Simulation summary

B2 LuIr [Pm-3m] | PBEsol | ΔE_f: -0.86 eV atom⁻¹ [experiment: formation enthalpy = -171 kJ/mol (298 K, high temperature calorimetry)]
cubic zinc chromite [Fd-3m] | revPBE | m_spin(Cr): 2.38 μB
rhombohedral praseodymium orthoaluminate | PBEsol | unit-cell parameter a: 5.345 angstrom | c lattice constant: 12.944 angstrom [experiment: a = 5.35, c = 13.047 Å (diffraction)]
rocksalt terbium mononitride | PBEsol, at 300 K with vibrations, on the crystal relaxed again in that | volume per atom: 14.8 Å^3/atom [experiment: volume = 15.01 Å³/atom (diffraction)]